compound & symmetry & case & theory & remark & result & measured \\
\hline
K$_{4}$CdAs$_{2}$ & R-3m & at p = 6 GPa & optB88-vdW & - & mean electron mass 0.26 electron masses & - \\
Ag5Al & P4/mmm & -0.75% uniaxial strain along [100] & EAM (force field) & - & volume 16.9 Å³ per atom & - \\
Pt3In & P63/mmc & - & DFT (LDA) & - & energy of formation -0.33 eV per atom & - \\
TiIrBi & F-43m & at 2 GPa & hybrid DFT (HSE06) & - & calculated smallest direct gap 1.542 eV & - \\
NbZr$_{2}$ & P6/mmm & - & RPA@PBEsol & doubtful: it includes the strain energy of another functional's geometry & energy of formation 0.18 eV per atom & - \\
Sr$_{2}$FeCuO$_{6}$ & R-3 & - & DFT (PBEsol) & - & energy of formation -1.78 eV per atom & - \\
CrPdNi4 & F-43m & on the lattice of WPdNi4 & DFT (PBEsol) & without LO-TO splitting & top optical phonon 432 cm⁻¹ & - \\
MgBeSi$_{2}$P$_{4}$ & I-4 & - & DFT (PBEsol) & - & elastic constant C13 66.19 GPa; elastic constant C33 129.4 GPa; elastic constant C44 59.49 GPa; Poisson's ratio (Hill average) 0.273; longitudinal speed of sound in a polycrystal 7.858 km/s; transverse speed of sound in a polycrystal 4.391 km/s & - \\
Tl$_{3}$IBr$_{2}$ & Immm & - & DFT (PBEsol) & - & elastic Debye temperature 102.7 K & - \\
V$_{6}$Cu$_{3}$Ag & Amm2 & - & N12 & - & energy of formation 0.13 eV per atom & - \\
GdPt$_{5}$Al$_{2}$ & I4/mmm & - & DFT (r2SCAN) & - & elastic constant C13 149.0 GPa; elastic constant C33 251.7 GPa; elastic constant C44 79.75 GPa; largest spin moment on one atom 7.040 μB; Poisson's ratio (Hill average) 0.336; longitudinal speed of sound in a polycrystal 4.238 km/s & - \\
Pd & Fm-3m & under biaxial strain of +1.5% in the (111) plane & rMS-RPBEl & - & density of states within about 0.2 eV of the Fermi level 2.100 states/eV per atom; mean Fermi velocity 3.031 10⁵ m/s; Drude plasma energy (mean over directions) 7.361 eV; Drude plasma energy (in the basal plane) 7.167 eV; Drude plasma energy (along c) 7.735 eV; resistivity times mean free path, ρλ (mean over directions) 4.294 10⁻¹⁶ Ω m² & unstrained Pd (Fm-3m): plasma energy 6.5 eV (crystalline, Drude fit), plasma energy 5.46 eV (Drude fit by eye to infrared optical constants) \\
MgCN$_{2}$ & R-3m & +0.5% strain applied along the [0001] axis & DFT (LDA) & - & volume 10.4 Å³ per atom & - \\
Be$_{2}$SSe & I-42d & at p = 10 GPa & DFT (r2SCAN) & without LO-TO splitting & top optical phonon 695 cm⁻¹ & - \\
LaCuO3 & Ama2 & - & HLE16 & doubtful & hole mass (harmonic mean over directions) 4.881 m_e & - \\
SbO$_{2}$At & Cmcm & under biaxial strain of -1% in the (001) plane & r2SCAN+D3(BJ) & - & lattice constant a 3.789 Å; lattice constant b 20.91 Å; lattice constant c 4.012 Å; density 7.600 g/cm³; mean distance to the nearest neighbour 2.281 Å; shortest distance from Sb to its first shell of neighbours 1.929 Å & - \\
TiCu$_{3}$ & P4/mmm & - & DFT (r2SCAN) & - & volume 12.8 Å³ per atom & - \\
CaInSe$_{2}$ & P4/mmm & - & DFT (r2SCAN) & - & energy of formation -1.42 eV per atom & - \\
Y$_{3}$ZnAlIn & I4/mmm & - & hybrid DFT (HSE06) & - & calculated band gap 0.00 eV & - \\
Mg$_{2}$Hg$_{2}$S$_{3}$Se & P3m1 & - & GLLB-SC & - & mean electron mass 0.14 electron masses & - \\
Zr$_{8}$Ni$_{3}$Ge & P422 & in the unit cell of Zr$_{8}$Si$_{3}$Ge & DFT (LDA) & - & density of states within about 0.4 eV of the Fermi level 1.334 states/eV per atom & - \\
Sc4HfTiIr6 & C2/m & -0.5% biaxial strain in the (100) plane & r2SCAN+SOC & - & density of states within about 0.4 eV of the Fermi level 0.457 states/eV per atom & - \\
Ga6P3As2Sb & P3m1 & - & GFN1-xTB (tight binding) & without LO-TO splitting & top optical phonon 340 cm⁻¹ & - \\
Sr$_{4}$TeS$_{3}$ & Pm-3m & - & DFT (PBEsol) & - & energy of formation -1.99 eV per atom & - \\
gamma-CuI & - & - & LAK & - & calculated band gap 1.67 eV & band gap 3.12 eV (γ, zincblende, 0 K, direct) \\
Cu$_{2}$Si & Immm & - & DFT (PBEsol) & - & energy of formation -0.05 eV per atom & - \\
Ca$_{3}$AlGa$_{2}$Si$_{2}$NbO$_{14}$ & C2 & - & DFT (PBEsol) & - & transverse speed of sound in a polycrystal 3.121 km/s; elastic Debye temperature 454.9 K & - \\
GaAl$_{3}$N$_{4}$ & P-43m & (001)-plane biaxial strain: +1.5%, cell clamped out of plane & G0W0+BSE & - & refractive index at 589 nm with excitons 2.264 & - \\
LiAg$_{2}$SbS$_{4}$ & I-4 & under uniaxial strain of +1% in the [110] direction, other dimensions fixed & SOGGA11 & - & energy relative to the unstrained cell 0.122 meV/atom; uniaxial stress, positive in tension 0.463 GPa & - \\
SrCa$_{3}$TeS$_{3}$ & Amm2 & - & DFT (PBEsol) & - & energy of formation -2.01 eV per atom & - \\
Ni$_{3}$Sb & Pm-3m & - & AM05 & - & density of states within about 0.4 eV of the Fermi level 0.782 states/eV per atom & - \\
PtAg$_{3}$ & P6$_{3}$/mmc & - & PET-OMAD-S (machine-learned potential) & without LO-TO splitting & top optical phonon 191 cm⁻¹ & - \\